Computed values

We ran rev-vdW-DF2 on GeBi4Te7 (P-3m1) (+3% biaxial strain in the (0001) plane, other dimensions held) and found that its ⟨dNN⟩ is 3.123 Å, its shortest bond length from Bi to its first coordination sphere is 3.116 Å and its maximum distance from Bi to its first-shell neighbors is 3.322 Å.
When GdCu5 (P6/mmm) (-1% biaxial strain in the (0001) plane) is calculated with LDA+U, the calculated electronic band gap is 0.0 eV.
When NaLaHf2O6 (Imm2) is calculated with GGA-PBEsol, the calculated Eg^dir is 4.173 eV.
We ran GGA-PBE on Cs2LaYZn2Te6 (C2/m) (+2% uniaxial strain along [001]) and found that its volume is 40 A^3/atom.
We ran GGA-PBE on CsRbAgInBr6 (F-43m) (remark: doubtful: it includes the strain energy of another functional's geometry) and found that its formation energy per atom is -1.2 eV atom⁻¹.
When ZrTiV2Si4 (Pmm2) is calculated with AM05, the electronic density of states near the Fermi level (within about 0.2 eV) is 0.597 states/eV per atom.
When ScGaAl6N8 (Pm) is calculated with PET-OMAD-S (machine-learned potential), the Voigt–Reuss–Hill shear modulus is 97.81 GPa and the Young's modulus E in the Hill approximation is 249.8 GPa.
When In2Sc5AlN8 (P3m1) is calculated with PW91, the me* is 0.32 m_0.
When NiZnGe2O6 (C2/c) is calculated with PBE+U, the largest on-site spin moment is 1.800 Bohr magnetons.
We ran GGA-PBEsol on InVO4 (I41/a) (-0.75% uniaxial strain along [110]) and found that its me* is 1.11 m_0.
We ran PET-OMat-S (machine-learned potential) on Ba3HfTi2O9 (Pmm2) (-1.2% biaxial strain in the (100) plane) and found that its volume is 14 A^3/atom.
When Cd6HgTe7 (R3m) is calculated with PET-OMat-S (machine-learned potential), the Voigt–Reuss–Hill shear modulus is 12.74 GPa, the Young's modulus E in the Hill approximation is 33.96 GPa, the C11 is 54.90 GPa, the C12 is 25.46 GPa, the C13 is 21.57 GPa and the C33 is 58.42 GPa.
We ran rev-vdW-DF2 on Sb2RuCoO6 (P4mm) and found that its electronic density of states near the Fermi level (within about 0.2 eV) is 0.604 states/eV per atom, its spin polarization near EF is -39.46 % and its largest on-site spin moment is 2.538 Bohr magnetons.
We ran r2SCAN+rVV10 on GeSSe (P3m1) and found that its volume is 21 A^3/atom.
When CdZn3Te4 (Cm) (-2.25% biaxial strain in the (001) plane, other dimensions held) is calculated with Stillinger-Weber (force field), the strain energy is 11.06 meV atom⁻¹ and the ⟨σ∥⟩ (tension positive) is -2.771 GPa.
When Sn3SSe2 (P-3m1) is calculated with DFT-LDA, the volume is 22 A^3/atom.
When a 2D sheet of ZrSnS4 (on the lattice of TiSnS4) is calculated with GGA-PBE, the ionization potential (IP) is 6.3 eV.
When CsCl-type MgLi is calculated with MACE-MPA-0 (machine-learned potential), the K0 is 24 GPa.
When ScTaV2Re2 (Imm2) (+1.12% shear strain between [001] and [010]) is calculated with optB88-vdW, the electronic density of states near the Fermi level (within about 0.2 eV) is 0.482 states/eV per atom, the strain energy is 0.513 meV atom⁻¹ and the stress in shear is 0.916 GPa.
When monoclinic NbTe2 (C2/m) (+0.8% biaxial strain in the (001) plane) is calculated with r2SCAN+rVV10, the electronic density of states near the Fermi level (within about 0.2 eV) is 0.394 states/eV per atom.
In the lab, unstrained SiC (F-43m) shows a volume of 10.35 Å³/atom (diffraction). We ran GGA-PBEsol on 3C-SiC (+4.5% biaxial strain in the (001) plane) and found that its volume is 11 A^3/atom.
We ran DFT-LDA on ScGe2SbS5 (P3m1) (remark: doubtful: it includes the strain energy of another functional's geometry) and found that its formation energy per atom is -0.8 eV atom⁻¹.
When Sn2MgO3 (Cmm2) is calculated with DFT-LDA, the formation energy per atom is -1.9 eV atom⁻¹.
We ran PET-MAD-S 1.6 (machine-learned potential) on cubic TiAl3 and found that its volume is 16 A^3/atom.
When RhPtAl2 (P4/mmm) is calculated with r2SCAN+rVV10, the electronic density of states near the Fermi level (within about 0.2 eV) is 0.383 states/eV per atom and the average Fermi velocity is 6.095 10⁵ m/s.
Measurements on TiO2 (anatase, I41/amd) find a hole mass of 0.8 m_e (298 K). We ran GGA-PBE on alpha-PbO2-type TiO2 and found that its hole effective mass (harmonic mean over directions) is 1.559 m_0.
When Ag2TaNbO6 (C2) is calculated with SevenNet-l3i5 (machine-learned potential), the volume is 17 A^3/atom.
We ran r2SCAN meta-GGA on ScIn2AlO6 (P-6m2) (on the lattice of ScGa2AlO6) (remark: doubtful) and found that its hole effective mass (harmonic mean over directions) is 2.448 m_0.
We ran r2SCAN meta-GGA on Ga2AsBi (P-4m2) (-2.25% biaxial strain in the (110) plane) and found that its strain energy is 8.028 meV atom⁻¹ and its ⟨σ∥⟩ (tension positive) is -2.198 GPa.
When La2Ti2O5S (P4/mmm) is calculated with MACE-MPA-0 (machine-learned potential), the formation energy per atom is -3.0 eV atom⁻¹.
When mixed-valence perovskite CsAuI3 is calculated with GGA-PBE, the lowest q = 0 optical phonon frequency ν_opt (minus sign if imaginary) is 17.92 cm⁻¹.
When Sr2MnOF6 (Cc) is calculated with r2SCAN meta-GGA, the magnetic moment per atom is 0.3 μB/atom.